Simulation summary

Formula & Symmetry & System & Theory & Remark & Result & experimental value \\
\hline
BeZnSi2As4 & Pc & (101) surface & r²SCAN & - & E_surf 0.85 J m-2 & - \\
Na2Ga4Th4N5 & P-3m1 & (0001)-oriented surface & r²SCAN+rVV10 & - & work function 2.91 eV & - \\
Ca2DyTaO6 & P21/c & (100)-oriented surface & r²SCAN & - & E_surf 1.26 J m-2 & - \\
ZrAuIn & F-43m & - & r²SCAN & - & mass per unit volume 9.90 g cm⁻³; ΔE vs. competing phases -75 meV/atom; crystal binding energy relative to isolated atoms 4.45 eV per atom & - \\
Zr3TlC2Sb & P3m1 & - & r²SCAN & - & mass per unit volume 8.12 g cm⁻³; ΔE vs. competing phases 79 meV/atom; total density of states (TDOS) at EF 0.33 per eV per atom & - \\
Rb2CaInOF5 & I4mm & - & r²SCAN & - & mass per unit volume 4.32 g cm⁻³; ΔE vs. competing phases 94 meV/atom; crystal binding energy relative to isolated atoms 4.39 eV per atom & - \\
Ag2Pd2O7 & Pmmm & - & r²SCAN & - & mean atomic volume 13.9 Å³ per atom & - \\
CdZnMn2Te4 & P-42m & - & r²SCAN+rVV10 & - & G-modulus 15 GPa; modulus of elasticity in tension 40 GPa & - \\
BaHfBi & I4/mmm & - & r²SCAN+rVV10 & - & mean atomic volume 36.4 Å³ per atom & - \\
BiNb2S4 & R-3m & - & optB88-vdW & - & mean atomic volume 20.9 Å³ per atom & - \\
In8AsP7 & Pm & - & r²SCAN+rVV10 & - & formation energy from the elements -0.35 eV per atom & - \\
Ga7RhTi8O28 & P1 & - & r²SCAN & - & mean atomic volume 12.6 Å³ per atom & - \\
ZnBeSe2 & Pmc21 & (140)-oriented surface & r²SCAN & - & E_surf 0.38 J m-2 & - \\
Ba4La4Cu4Ti4O23 & P4/mmm & - & r²SCAN+U & - & formation energy from the elements -2.93 eV per atom & - \\
ZrNi2P2 & I4/mmm & - & r²SCAN & - & calculated energy band gap 0.00 eV & - \\
Ba4Zr4Al14Te & P4/mmm & - & r²SCAN & the magnetic order is undecided & magnetic moment per atom 0.02 μB/atom & - \\
Li2ZnSiSe4 & Pmn21 & (010) surface, against: water & r²SCAN+rVV10 & - & ionization potential (semilocal DFT) 5.54 eV; χ (semilocal DFT) 3.08 eV & - \\
Fe8Ga & C2/m & (20-1)-oriented surface & r²SCAN & - & work function 4.31 eV & - \\
AgMg2GaSe4 & Pmn21 & - & derived from HSE06, and from the study of doping limits (r²SCAN+rVV10, against HSE06's band edges) & - & energy difference between the n-type and p-type doping limits 1.21 eV & - \\
NaAg2Mg2Ga3S8 & P-4 & (102) surface & r²SCAN & - & E_surf 0.54 J m-2 & - \\
In3AsSe6 & P-1 & - & r²SCAN+rVV10 & - & G-modulus 11 GPa; modulus of elasticity in tension 28 GPa & - \\
CsBiF6 & R-3 & - & r²SCAN & - & magnetic moment per atom 0.00 μB/atom & - \\
molybdenum dioxide & Pnma & - & r²SCAN & - & mean atomic volume 10.8 Å³ per atom & MoO2 (P21/c): volume 10.83 Å³/atom (diffraction) \\
RuOs3 & P63/mmc & - & revTPSS & - & mass per unit volume 20.29 g cm⁻³; total density of states (TDOS) at EF 0.62 per eV per atom & - \\